Experiment gives Sr2GaSbO6 (B-site ordered tetragonal double perovskite, I4/m) a band gap of 3.83 eV (powder, 300 K, diffuse reflectance). PBEsol predicts that cubic double perovskite Sr₂GaSbO₆ has a calculated E_gap of 1.02 eV. PBEsol predicts that In₂AgF₃ [P3̄m1, no. 164] has a volumetric mass density of 6.375 g cm⁻³, an average nearest-neighbor distance of 2.580 angstrom, an a-axis lattice constant of 3.961 angstrom, a lattice parameter c of 7.562 angstrom and an average distance from the In site to its 6 nearest neighbors of 2.679 angstrom. As measured, MgO (Fm-3m) at ambient pressure has a volume of 9.34 Å³/atom (diffraction). rigid-ion Morse (force field) predicts that h-MgO [P63/mmc] (at 12 GPa) has a cell volume per atom of 10.5 Å³ per atom. PBE predicts that Sc₃InN₄ [Pm3̄m, no. 221] (remark: doubtful) has a K_0 of 188 GPa. PBEsol predicts that MgGeN₂ [P3m1, no. 156] (biaxial ε_∥ = +1%, (0001) plane) (remark: without LO-TO splitting) has an ω_max(Γ) of 806 cm⁻¹. PBE gives TiNiCuGa [P4mm, no. 99] a calculated E_gap of 0.00 eV. PBE predicts that BaSrHfTiO₆ [Cm, no. 8] (-1% axial strain in the [001] direction) has a cell volume per atom of 13.4 Å³ per atom. PBEsol predicts that FeP2 [Pnnm] (on the lattice of FeAs2) has a minimum optical phonon frequency ω_min at the Γ point (imaginary modes negative) of 168.1 cm⁻¹. revPBE gives InAu₂Sb [P6̄m2, no. 187] a D(E) averaged from about 0.2 eV below to about 0.2 eV above E_F of 0.358 states/eV per atom and an average band velocity magnitude at E_F of 9.436 10⁵ m/s. MACE-MPA-0 (machine-learned potential) gives TaNbAsP [Imm2, no. 44] (under 7.5 GPa pressure) a cell volume per atom of 16.0 Å³ per atom. r2SCAN predicts that ScPb2NbO6 [Pmm2] (-0.8% uniaxial strain along [010]) (remark: doubtful) has a lattice parameter c of 4.313 angstrom and a shortest Nb nearest-neighbour distance of 1.813 angstrom. r²SCAN+rVV10 predicts that WCO [C2/m, no. 12] has a D(E) averaged from about 0.2 eV below to about 0.2 eV above E_F of 0.350 states/eV per atom. PBEsol gives La₂NiSiO₆ [P4/mmm, no. 123] (remark: not the ground state; without LO-TO splitting) an ω_max(Γ) of 798 cm⁻¹. WC gives LiAuSb [P4/nmm, no. 129] a calculated E_gap of 0.00 eV. PBE+D3(BJ) gives Au2WS4 [P-42m] (+3% uniaxial strain along [110], other dimensions held) (remark: without LO-TO splitting) an ω_max(Γ) of 425 cm⁻¹. Measurements on GeSe (Pnma) find a volume of 22.91 Å³/atom (diffraction). r2SCAN predicts that rock-salt GeSe [Fm-3m] has a cell volume per atom of 22.2 Å³ per atom. PET-OMAD-S (machine-learned potential) predicts that CdZnO₂ [P3m1, no. 156] has a cell volume per atom of 13.9 Å³ per atom. Experimentally, AgSbTe2 (Fm-3m) has a formation enthalpy of -44.5 kJ/mol (298 K, EMF). PET-OMat-S (machine-learned potential) gives AgSbTe₂ [R3m, no. 160] an enthalpy of formation of 0.01 eV atom⁻¹. CHGNet 0.3.0 (machine-learned potential) predicts that ScIn₃ [Pm3̄m, no. 221] (lattice parameters set to LaIn₃ values) has a K_0 of 20 GPa. HSE06 gives Ba₂TiFeO₆ [P4/mmm, no. 123] a calculated E_gap of 0.00 eV. PBE gives rock-salt ZnO [Fm-3m] a maximum zone-centre vibrational frequency of the computational cell of 483.8 cm⁻¹. PBE gives wurtzite-derived ZnSiN₂ (+0.5% axial strain in the [100] direction) a cell volume per atom of 10.6 Å³ per atom. PBEsol gives AlBNP [R3m, no. 160] a cell volume per atom of 11.2 Å³ per atom. LDA gives VPt₃Se₈ [P3̄m1, no. 164] a D(E) averaged from about 0.4 eV below to about 0.4 eV above E_F of 0.411 states/eV per atom, a spin polarization near E_F of 36.24 % and a largest single-site spin moment (m_max) of 1.416 μB.